r²SCAN predicts that Mg2BaF6 [Fm-3m, cubic] has a net spin moment of 0.00 μ_B/atom.
r²SCAN gives Zr2P [I4/mcm, tetragonal] a net spin moment of 0.00 μ_B/atom.
PBE gives WCs2F6 [C2/m, monoclinic] a net spin moment of 0.00 μ_B/atom.
r2SCAN+rVV10 gives InGa4BiSb4 [I-4] a net spin moment of 0.00 μ_B/atom.
r2SCAN+D4 gives AgLiTe2F10 [P-1, triclinic] a net spin moment of 0.00 μ_B/atom.
HSE06 gives Ag2CuO2 [Immm] a net spin moment of 0.00 μ_B/atom.
r2SCAN+rVV10 gives MoYIBr5 [F222, orthorhombic] a net spin moment of 0.00 μ_B/atom.
r2SCAN+rVV10 gives RbCa2InI6 [Pmn21] a net spin moment of 0.00 μ_B/atom.
PBEsol predicts that rutile iridium oxide has a net spin moment of 0.00 μ_B/atom.
r²SCAN gives CrVSb4 [P4/nbm, tetragonal] a net spin moment of 0.46 μ_B/atom.
PBE gives Hf4SnB4S [P-6m2] a net spin moment of 0.00 μ_B/atom.
r2SCAN+rVV10 predicts that cuprous ferrite (CuFeO2) [Pna21, orthorhombic] has a net spin moment of 0.00 μ_B/atom. In the lab, CuFeO2 (delafossite, rhombohedral, R-3m) shows a saturation moment per atom of 1.25 μB (powder, in a saturating field, 8 K, pulsed-field magnetization).
r²SCAN predicts that MnFeBeSi [I-4m2] has a net spin moment of 0.63 μ_B/atom.
LDA gives pentaniobium trisilicide (Nb5Si3) [I4/mcm, tetragonal] a net spin moment of 0.00 μ_B/atom.
r²SCAN predicts that Nb3SrO6 [P-62m, hexagonal] has a net spin moment of 0.00 μ_B/atom.
PBE gives MnTiP [Pnma, orthorhombic] a net spin moment of 0.60 μ_B/atom.
r2SCAN+rVV10 gives ordered Mg0.25Hg0.75Se [R3m, rhombohedral] a net spin moment of 0.00 μ_B/atom.
r²SCAN predicts that AgTi3N [Cmcm, orthorhombic] has a net spin moment of 0.00 μ_B/atom.
r2SCAN+rVV10 gives ReTa5Se3 [Pmmn, orthorhombic] a net spin moment of 0.00 μ_B/atom.
r2SCAN+rVV10 gives Cs2AuBi [Cmcm] a net spin moment of 0.00 μ_B/atom.
r²SCAN gives ordered Mg0.75Cd0.25 [P63/mmc, hexagonal] a net spin moment of 0.00 μ_B/atom.
HSE06 gives PdRb3H3 [P4/mbm, tetragonal] a net spin moment of 0.00 μ_B/atom.
r2SCAN+D4 gives CH4O2Se [P-1, triclinic] a net spin moment of 0.00 μ_B/atom.
r2SCAN+U gives PdNiRb2F6 [R-3m, rhombohedral] a net spin moment of 0.20 μ_B/atom.